- Ni₅Ge₃ (C2/c, #15), under biaxial strain of -3% in the (100) plane: PET-MAD-S 1.6 (machine-learned potential) volume 11.8 Å³/atom
- α-Ge: LDA (remark: without LO-TO splitting) highest zone-center phonon 296 cm-1 [observed: highest zone-centre phonon 301 cm⁻¹ (Raman spectroscopy)]
- Ruddlesden-Popper Sr₂ZrO₄: WC calculated band gap 3.17 eV
- KLaSiS₄ (P2₁/m, #11): vdW-DF-C09 volume 24.4 Å³/atom
- W₂MoS₅Se, freestanding sheet, uniaxially strained by -0.5% along a shortest lattice vector: HSE06@PBE calculated band gap 2.32 eV
- Sb₂CoFeO₆ (R3, #146): PBE (remark: doubtful) hole mass (harmonic mean over directions) 1.575 m_e
- AlB2-type VB2 (P6/mmm): LDA density of states within about 0.2 eV of the Fermi level 0.417 states/eV per atom, mean Fermi velocity 4.788 10⁵ m/s
- K₂MgHfO₄ (C2/m, #12): GLLB-SC electron effective mass 0.98 m_e
- HfSiC₂ (P6₃mc, #186): PBE shear modulus (Hill average) 36.19 GPa, Young's modulus (Hill average) 101.1 GPa, elastic constant C11 249.4 GPa, elastic constant C12 124.8 GPa, elastic constant C13 92.36 GPa
- ZrMoC₂ (R-3m, #166): LDA density of states within about 0.2 eV of the Fermi level 0.316 states/eV per atom, mean Fermi velocity 5.058 10⁵ m/s
- ordered Nb₀.₅Ta₀.₅Al₃ (Cmmm, #65): PBEsol bulk modulus 137 GPa
- ordered AlAs₀.₂₅Sb₀.₇₅ (Cm, #8), under biaxial strain of +0.75% in the (010) plane: PBEsol volume 27.9 Å³/atom
- InNaO (P4/mmm, #123), under biaxial strain of -0.75% in the (001) plane: PBE lattice constant a 3.391 Å, lattice constant c 4.517 Å, density 4.917 g/cm³, mean distance to the nearest neighbour 2.305 Å, shortest distance from O to its first shell of neighbours 2.259 Å, longest distance from O to its first shell of neighbours 2.398 Å
- cotunnite-type ZrO2 (Pnma): r²SCAN volume 10.1 Å³/atom [observed: ZrO2 (P21/c): volume 11.88 Å³/atom (diffraction)]
- Ba₂SnTiO₆ (P4/mmm, #123): SevenNet-l3i5 (machine-learned potential) volume 13.9 Å³/atom
- TiSiC2 (P3m1), P3m1 order with 38% unlike pairs: PBEsol (remark: doubtful: it includes the strain energy of another functional's geometry) formation energy -0.11 eV/atom
- Ag₄BN₂Cl (P4/mmm, #123): PBEsol volume 15.5 Å³/atom
- Ti3GeO8 (P3m1), +2% biaxial strain in the (11-20) plane, other dimensions held: PBEsol (remark: doubtful) hole mass (harmonic mean over directions) 1.360 m_e, energy relative to the unstrained cell 11.36 meV/atom
- KLaHfO₄ (P4/nmm, #129): HSE06 calculated band gap 5.07 eV
- Si₆GeSn₅ (P3m1, #156): PBE bulk modulus 57 GPa
- SrLaGaO₄ (I4mm, #107), under biaxial strain of -0.75% in the (110) plane: PBEsol strain normal to the (110) plane 0.634 %
- Cu2I3 (R-3c), at 8 GPa: PBE density of states within about 0.2 eV of the Fermi level 0.915 states/eV per atom
- Bi₂S₃, freestanding sheet: PBEsol mean in-plane Young's modulus of the sheet 35.16 N/m
- chalcopyrite NaPN₂, under biaxial strain of -1.6% in the (001) plane: GW (G0W0@PBEsol) calculated smallest direct gap 6.682 eV
- TiVGeSi₃ (C2, #5), uniaxial strain ε = -0.8% along [001]: PET-MAD-S 1.6 (machine-learned potential) energy relative to the unstrained cell 0.911 meV/atom, uniaxial stress, positive in tension -2.735 GPa
- In₅AlP₄As₂ (Cm, #8): PBEsol bulk modulus 66 GPa
- Janus SnSSe (P3m1, #156): PW91 (remark: doubtful: it includes the strain energy of another functional's geometry) formation energy -0.34 eV/atom
- ordered Ba₀.₅Sr₀.₅ZrO₃ (Cmcm, #63), under biaxial strain of -0.8% in the (001) plane: PBEsol calculated smallest direct gap 3.356 eV
- Ag₂HOI (Pnma, #62): PBEsol lowest optical phonon at the zone centre (negative if imaginary) -34.25 cm⁻¹
- η2-AlCu (C2/m), started as C2/m: PBEsol formation energy -0.23 eV/atom [observed: formation enthalpy -9.8 kcal/mol (298 K)]
- LiVF₃ (R-3, #148), (0001) plane strained biaxially by -4.5%, remaining dimensions unchanged: revTPSS magnetic moment 0.00 μB/atom
- Pt (Fm-3m, #225): rSCAN volume 15.4 Å³/atom [observed: volume 15.09 Å³/atom (diffraction)]